- SnIr2Sb (Pmc21, #26): r2SCAN+rVV10 average volume per atom 18.8 Å3/atom
- VIrSb4C6O6F26 (P1, #1): r2SCAN+rVV10 average volume per atom 15.1 Å3/atom
- UMn2Ge2 (I4/mmm): DFT (r2SCAN) average volume per atom 18.2 Å3/atom; vs experimental value: volume = 17.12 Å³/atom (diffraction)
- ordered Sc0.125Al0.875N (Cm, #8): hybrid DFT (HSE06) average volume per atom 10.8 Å3/atom
- C2O (Cmcm): r2SCAN+D4 average volume per atom 6.9 Å3/atom
- MgCuAl2 (Cmcm): DFT (r2SCAN) average volume per atom 16.2 Å3/atom; vs experimental value: volume = 16.55 Å³/atom (diffraction)
- Ni6La12Ca (Im-3, #204): r2SCAN+rVV10 average volume per atom 28.9 Å3/atom
- Pt2Sr2Si (C2/c, #15): r2SCAN+rVV10 average volume per atom 22.7 Å3/atom
- Cu4La3Ge4 (Immm, #71), no spin: DFT (r2SCAN) average volume per atom 19.8 Å3/atom
- Sc8C4N (R-3m, #166): DFT (r2SCAN) average volume per atom 15.8 Å3/atom
- ZrLaN2 (R-3m, #166): DFT (r2SCAN) average volume per atom 14.6 Å3/atom
- Ga5MnV (Cmmm, #65): DFT (r2SCAN) average volume per atom 15.0 Å3/atom